* GaB4P5 (space group Cm): GFN1-xTB (tight binding) orientationally averaged effective hole mass (harmonic average) 0.246 m_e
* In3Al2Sb5 (space group C2), on the lattice of Ga3Al2Sb5: PBE+D3(BJ) orientationally averaged effective hole mass (harmonic average) 0.139 m_e
* willemite-II Si3N4 (space group I-43d), +2.25% shear strain between [001] and [110]: PBE (remark: doubtful) orientationally averaged effective hole mass (harmonic average) 1.294 m_e
* SnGeO4 (space group P-421m): LDA orientationally averaged effective hole mass (harmonic average) 1.469 m_e
* monoclinic ordered Ge$_{0.5}$Si$_{0.5}$O$_{2}$ (space group C2, no. 5), on the lattice of SnSiO4: PBE orientationally averaged effective hole mass (harmonic average) 1.570 m_e
* monoclinic ordered Si$_{0.25}$Ge$_{0.75}$O$_{2}$ (space group C2, no. 5), +2% uniaxial strain along [010]: PBE orientationally averaged effective hole mass (harmonic average) 2.679 m_e
* rhombohedral zinc hafnium oxide (ZnHfO$_{3}$) (space group R3c, no. 161): PBEsol orientationally averaged effective hole mass (harmonic average) 2.701 m_e, Hill shear modulus 79.29 GPa, Hill Young's modulus E$_{H}$ 208.7 GPa, C$_{11}$ 314.9 GPa, C$_{12}$ 154.6 GPa
* monoclinic scandium gallium aluminum oxide (ScGa$_{2}$AlO$_{6}$) (space group Cm, no. 8): RPBE (remark: doubtful) orientationally averaged effective hole mass (harmonic average) 3.480 m_e
* monoclinic ordered Sn$_{0.5}$Si$_{0.5}$O$_{2}$ (space group C2/m, no. 12), -1% biaxial strain in the (100) plane: PBEsol (remark: doubtful) orientationally averaged effective hole mass (harmonic average) 3.355 m_e
* orthorhombic tin monoxide (space group Cmc2$_{1}$, no. 36), at 4 GPa: rev-vdW-DF2 orientationally averaged effective hole mass (harmonic average) 0.901 m_e
* monoclinic TiSiS$_{4}$ (space group P2, no. 3): LDA+U (remark: doubtful) orientationally averaged effective hole mass (harmonic average) 1.010 m_e
* tin monoselenide, freestanding sheet: revPBE orientationally averaged effective hole mass (harmonic average) 0.216 m_e
* Ruddlesden-Popper strontium orthostannate (space group I4/mmm, no. 139), -1.2% biaxial strain in the (100) plane: PBEsol orientationally averaged effective hole mass (harmonic average) 1.300 m_e, E(ε) − E(0) 4.108 meV/atom, mean biaxial stress (tension positive) -3.560 GPa
* La3YO4Cl4 (space group I4mm): PBE (remark: doubtful) orientationally averaged effective hole mass (harmonic average) 1.050 m_e
* ZnGeO2 (space group P4/nmm), on the lattice of SnGeO2: LDA orientationally averaged effective hole mass (harmonic average) 0.993 m_e
* rhombohedral strontium indium titanium oxide (SrIn$_{2}$TiO$_{6}$) (space group R32, no. 155): PBEsol (remark: doubtful) orientationally averaged effective hole mass (harmonic average) 1.912 m_e
* cubic germanium tetrabromide (space group P$\bar{4}$3m, no. 215), +4.5% biaxial strain in the (001) plane, other dimensions held: rev-vdW-DF2 (remark: doubtful) orientationally averaged effective hole mass (harmonic average) 2.529 m_e
* ZrO2 (space group Pca21), +2% biaxial strain in the (100) plane: LDA orientationally averaged effective hole mass (harmonic average) 1.808 m_e
* β-indium monoselenide (space group P6$_{3}$/mmc, no. 194): PBE+D3 (remark: doubtful: the gap is so narrow that the bands may be inverted) orientationally averaged effective hole mass (harmonic average) 0.093 m_e; vs measured: InSe (gamma-rhombohedral, R3m): hole mass = 0.17 m_e (along c, quoted measured value from earlier work)
* Hf2TiS6 (space group P-3m1), +1.6% biaxial strain in the (0001) plane: optB88-vdW orientationally averaged effective hole mass (harmonic average) 0.621 m_e
* cubic PZT 50/50 (space group Fm$\bar{3}$m, no. 225): PBE orientationally averaged effective hole mass (harmonic average) 0.451 m_e
* PbSi9 (space group I-4): GFN1-xTB (tight binding) (remark: doubtful: the gap is so narrow that the bands may be inverted) orientationally averaged effective hole mass (harmonic average) 0.288 m_e
* orthorhombic magnesium silicon arsenide (space group Pna2$_{1}$, no. 33): PBEsol orientationally averaged effective hole mass (harmonic average) 0.279 m_e
* rhombohedral indium aluminum oxide (InAlO$_{3}$) (space group R$\bar{3}$c, no. 167), on the lattice of YAlO3: PBE orientationally averaged effective hole mass (harmonic average) 0.725 m_e